V2SiO7 in P63/m / r2SCAN meta-GGA / volume 14.7 Å^3/atom
La2NiGa12 in P4/nbm / r2SCAN meta-GGA / volume 18.9 Å^3/atom [measured: volume = 19.11 Å³/atom (298 K, diffraction)]
C15H23NO in C2 / r2SCAN+rVV10 / volume 8.3 Å^3/atom
C10H14B2Cl4N2O4Pt in P-1 / r2SCAN+rVV10 / volume 11.1 Å^3/atom [measured: volume = 11.71 Å³/atom (293 K, diffraction)]
Na3CrPu2Te6 in C2/m / r2SCAN+rVV10 / volume 30.4 Å^3/atom
K2BaHgSb2 in Pmc21 / r2SCAN+rVV10 / volume 35.1 Å^3/atom
Bi2Se in P-3m1 / r2SCAN+rVV10 / volume 31.0 Å^3/atom
C28H22Cd3O20P4 in P-1 / r2SCAN+rVV10 / volume 10.4 Å^3/atom
SrUVO6 in P312 / r2SCAN+U / volume 14.7 Å^3/atom
MnCo3Ir12 in P4/mmm / r2SCAN meta-GGA / volume 13.6 Å^3/atom
Hf2Ni2Ir2ZnAl in P-4m2 / r2SCAN meta-GGA / volume 14.8 Å^3/atom
Mg2Cu2AgZn5 in P4/mbm / r2SCAN meta-GGA / volume 15.2 Å^3/atom